Within DFT (r2SCAN), orthorhombic PbCsBr₃ (Pnma) is found to have a V/N of 38.5 Å^3/atom. Experiment gives PbCsBr3 (Pnma) a volume of 39.83 Å³/atom (diffraction). NiMo₄Ti₅ (P4/mmm) was studied in PET-OMat-S (machine-learned potential), where its frequency of the lowest Γ-point optical mode (negative values denote imaginary frequencies) equals 23.73 cm-1. BiIn₂Cu₂Co₂Sb (P1) (P1 ordered phase, 50% dissimilar pairs) was studied in DFT-PBEsol, where its V/N equals 16.9 Å^3/atom. UNCl (P4/nmm) (under uniaxial strain of +3% in the [001] direction) was studied in HISS, where its net magnetization equals 0.67 μB per atom.